{"formula": "MoSe2", "sg": "P21/m", "xc": "r2SCAN+rVV10", "remark": "doubtful: it includes the strain energy of another functional's geometry", "formation energy from the elements [eV atom⁻¹]": -0.64, "measured": "MoSe2 (P63/mmc): formation enthalpy = -234.2 kJ/mol, or -0.8091 eV/atom (powder, 298.15 K, fluorine-combustion calorimetry)"}
{"formula": "chalcopyrite AgGaS2", "sg": "I-42d", "case": "Ge substituting for Ga, 1 in 8", "xc": "PET-OMat-S (machine-learned potential)", "substitutional energy [eV]": 1.62}
{"formula": "K3NaTeSO8", "sg": "P3m1", "xc": "DFT (PBEsol)", "remark": "doubtful", "hole effective mass (harmonic mean over directions) [m_0]": 5.261}
{"formula": "Mg1 O3 Zn2", "sg": "I-4m2, #119", "case": "point defect Vac_O^{0} (next to 2 Mg and 2 Zn), 30 atoms/cell", "xc": "DFT (PBEsol)", "mean outward displacement of first-shell atoms from the defect site [Å]": -0.107, "largest displacement magnitude among host-lattice atoms [Å]": 0.264}
{"formula": "Ge1 O4 Si1(100)", "sg": "P-421m, #113", "case": "8.5 Å thick film", "xc": "PBE0@PBE", "theoretical minimum direct band gap [eV]": 5.833}
{"formula": "K1 Li1 O6 Ta2", "sg": "R3, #146", "case": "point defect K_i^{0}, supercell size: 30 atoms, reference: pure elements", "xc": "WC", "remark": "doubtful: it includes the strain energy of another functional's geometry", "E_f [eV]": -0.16}
{"formula": "Cr1 F3", "sg": "R-3c, #167", "case": "point defect O_F, 1 out of 24", "xc": "DFT (PBE)", "substitutional energy [eV]": 1.60}
{"formula": "H2 K1 N1(100)", "sg": "P42/ncm, #138", "case": "12.4 Å thick film", "xc": "PBEsol+D3", "remark": "doubtful: it includes the strain energy of another functional's geometry", "surface energy per unit area [J/m^2]": 0.34}
{"formula": "Ta2NbC3", "sg": "I4/mmm", "case": "(110) surface, 6.7 Å film", "xc": "DFT (PBE)", "theoretical band-gap energy [eV]": 0.00}
{"formula": "delafossite CuInO2", "sg": "R-3m", "case": "(10-10) surface, 4.8 Å film", "xc": "revPBE+D3(BJ)", "electron work function [eV]": 5.47}
{"formula": "Al2 Ni1 Ru1", "sg": "Fm-3m, #225", "case": "point defect Ru_Ni^{0}, 32 atoms/cell", "xc": "DFT (PBEsol)", "mean outward displacement of first-shell atoms from the defect site [Å]": -0.011, "largest displacement magnitude among host-lattice atoms [Å]": 0.041}
{"formula": "Ga5 In1 N6", "sg": "P3m1, #156", "xc": "r2SCAN meta-GGA", "lattice parameter along the a axis [Å]": 3.244, "lattice parameter c [Å]": 15.94}
{"formula": "Nb6AlAs", "sg": "Pm-3", "case": "Ge substituting for As, 1 in 4", "xc": "DFT (PBEsol)", "lattice parameter along the a axis [Å]": 5.113, "average distance from the dopant site to its 12 nearest neighbors [Å]": 2.858, "relative variation of the volume per atom [%]": 0.132}
{"formula": "Al1 Ba1 H1 Si1(11-20)", "sg": "P3m1, #156", "case": "10.8 Å thick film", "xc": "HSE03", "theoretical band-gap energy [eV]": 0.80}
{"formula": "Ga1 Sb1", "case": "thin (110)-oriented layer, about 13 Å thick, with arsenic in place of the outermost antimony", "xc": "rSCAN", "ionization potential (IP) [eV]": 4.88}
{"formula": "Cl5 I1 Mg3", "sg": "P31m, #157", "case": "two-dimensional structure, 2-layer-thick film", "xc": "r2SCAN+D3(BJ)", "mean distance to the closest neighbouring atom [Å]": 2.535, "thickness excluding van der Waals radii [Å]": 9.551, "mean layer spacing [Å]": 6.347}
{"formula": "ferroelectric LiTaO3(11-20)", "sg": "R3c, #161", "case": "10.4 Å thick film", "xc": "DFT (PBE)", "EA [eV]": 3.12}
{"formula": "Hf1 N2 Zr1", "sg": "R-3m, #166", "case": "point defect Pb_Zr, 1 out of 7", "xc": "r2SCAN meta-GGA", "substitutional energy [eV]": 6.71}
{"formula": "Ga1 Li2 P1 Te1", "sg": "P4/mmm, #123", "case": "point defect Ge_P, 1 out of 5", "xc": "PW91", "remark": "doubtful", "DOS near E_F (about ±0.4 eV) [states/eV per atom]": 0.238}
{"formula": "Ge1 Mg2 O2 Se2", "sg": "Cm, #8", "xc": "DFT (PBEsol)", "formation energy from the elements [eV atom⁻¹]": -1.46}
{"formula": "S2 Sb2 Te1", "sg": "C2/m, #12", "xc": "PBE+D3(BJ)", "average volume per atom [Å^3/atom]": 26.2}
{"formula": "Al3 Cu1 Ni1", "sg": "P3m1, #156", "case": "point defect Cd_Al (next to 6 Al, 2 Cu and 3 Ni), 1 out of 18", "xc": "revPBE", "remark": "doubtful", "DOS near E_F (about ±0.4 eV) [states/eV per atom]": 0.206}
{"formula": "Cd4 O1 S3", "sg": "Pm-3m, #221", "xc": "DFT (PBEsol)", "remark": "doubtful: the cell and its end members may not have kept one structure", "mixing enthalpy with respect to Fm-3m CdO and Fm-3m CdS [meV atom⁻¹]": 119.8}
{"formula": "Mo1 N2 Nb1", "sg": "P-6m2, #187", "xc": "DFT (PBE)", "DOS near E_F (about ±0.2 eV) [states/eV per atom]": 0.449, "mean Fermi velocity ⟨v_F⟩ [10⁵ m/s]": 3.957}